First-principles data

At the PET-OMAD-S (machine-learned potential) level, Ti4MoIr3 (space group I4/mmm) (remark: without LO-TO splitting) shows a maximum zone-center phonon frequency (no LO-TO splitting) of 335 cm^-1.

At the r2SCAN level, a (100)-oriented ScGeTaO6 surface (space group P42nm) (film thickness 4.6 Å) shows an electron affinity (EA) of 3.9 eV.

According to r2SCAN+D3(BJ), VTaCSe2 (space group P3m1) has a unit-cell parameter a of 3.224 angstrom, a lattice parameter c of 8.870 angstrom, a mass per unit volume of 8.355 g/cm3, a mean nearest-neighbour distance of 2.310 angstrom and an avg. interlayer spacing of 8.870 angstrom.

According to DD-r2SCANH, v_S^{×} in Ga2SSe2 (space group Cm) (30 atoms per supercell) has a theoretical gap between the highest occupied and lowest unoccupied levels of 0.821 eV.

At the r2SCAN level, Ga2SiTe (space group I-42d) shows a volume of 26 A^3/atom.

According to DD-r2SCANH, LiH2SeI (space group Pmma) has a theoretical maximum gap around the Fermi energy of 5.287 eV and a theoretical gap between the highest occupied and lowest unoccupied levels of 5.287 eV.

At the HISS level, Na substituting for Ni in L12 Ni3Sn (space group Pm-3m) (1 in 24) shows a density of states within about 0.4 eV of the Fermi energy of 0.283 states/eV per atom.

At the HSE06 level, Mg4Nb2O9 (space group P-3c1) shows a mass per unit volume of 4.419 g/cm3, a mean nearest-neighbour distance of 1.954 angstrom, a unit-cell parameter a of 5.148 angstrom, a lattice parameter c of 13.98 angstrom and an average distance from Nb to its 6 nearest neighbors of 2.000 angstrom. Measurements on Mg4Nb2O9 (P-3c1) find a = 5.161, c = 14.028 Å (diffraction).

According to mBEEF, Ru_Rh (next to 6 Al and 3 U) in URhAl (space group P-62m) (16.7% Ru-doped) has a density of states within about 0.4 eV of the Fermi energy of 1.513 states/eV per atom, a spin polarization near E_F of 53.75 %, a net magnetic moment of the simulation cell (spin only) of 12.82 Bohr magnetons and a highest spin moment of any atom of 2.082 Bohr magnetons.

According to r2SCAN+D3(BJ), a two-dimensional (2D) nanosheet of 4H-GaSe (2-layer stack) has an IP of 5.7 eV. In experiments on GaSe (phase not stated), the ionisation energy is 5.4 eV.

According to r2SCAN, Sc3Al3SiN5 (space group Cm) (middle pair) (remark: doubtful: it includes the strain energy of another functional's geometry) has a defect pairing energy (negative when pairing is favourable) of -3.743 eV.

According to HISS, La2Cu2O5 (space group Pbam) has a density of states within about 0.4 eV of the Fermi energy of 0.187 states/eV per atom.

According to PBEsol+DMFT, CsAgRuBr5Cl (space group P1) has a largest screened d-shell local moment in the paramagnetic phase of 1.722 Bohr magnetons and a maximum equal-time d-shell moment of 2.121 Bohr magnetons.

At the PBEsol level, a (110)-oriented Ag2Al surface (space group P4/nmm) (film thickness 8.1 Å) shows a surface energy σ of 1.1 J/m2.

According to HSE06, Cd_Mg in MgZnS2 (space group P3m1) (1/9 substitution) has a theoretical maximum gap around the Fermi energy of 3.575 eV and a theoretical gap between the highest occupied and lowest unoccupied levels of 3.575 eV.

According to PET-MAD-S 1.6 (machine-learned potential), a (11-20)-oriented SrCaAu2Ga2 surface (space group P-3m1) (film thickness 9.1 Å) has a surface energy σ of 0.9 J/m2.

At the PET-OMat-S (machine-learned potential) level, Pb4CdSeSTe3 (space group Cm) shows a volume of 31 A^3/atom.

According to WC, Cu2Zn3HgB2Se8 (space group C2) has a reciprocal of the direction-averaged inverse hole effective mass of 0.207 m₀.

According to vdW-DF2, a (110)-oriented VTaNbC3 surface (space group I4mm) (film thickness 8.7 Å) (remark: doubtful: it includes the strain energy of another functional's geometry) has a surface energy σ of 1.1 J/m2.

According to HSE06, Va_Ta^{×} (site 1 of 2) in Ta3V2N5 (space group P-6m2) (40-atom supercell, elemental reference states) (remark: doubtful: it includes the strain energy of another functional's geometry) has a defect formation enthalpy ΔH_f of 4.3 eV.

At the PBEsol+U level, BeZn4S5 (space group I-4m2) shows a reciprocal of the direction-averaged inverse hole effective mass of 0.452 m₀.

According to MACE-MPA-0 (machine-learned potential), a neutral Bi-on-In antisite (next to 4 Ag, 3 Bi and 8 In) in Ag2In3Bi (space group Fmm2) (36-atom cell, from the pure elements) has a defect formation enthalpy ΔH_f of 0.2 eV.

According to r2SCAN+rVV10, Mn_Cr in NaCrSe2 (space group P-3m1) (1/9 substitution) has a ΔE_sub of 0.5 eV.

According to r2SCAN, Rb_Ba in BaSr3Pd (space group Pm-3m) (1/8 substitution) has a unit-cell parameter a of 6.163 angstrom, a mean distance between the dopant and its 12 nearest neighbours of 4.387 angstrom and a lattice volume change on a per-atom basis of 0.447 %.